- MgAuSb in F-43m: r2SCAN cell volume per atom 22.6 Å3/atom
- CaMg2Bi2 in P-3m1: r2SCAN+rVV10 cell volume per atom 29.7 Å3/atom [measured: volume = 29.76 Å³/atom (diffraction)]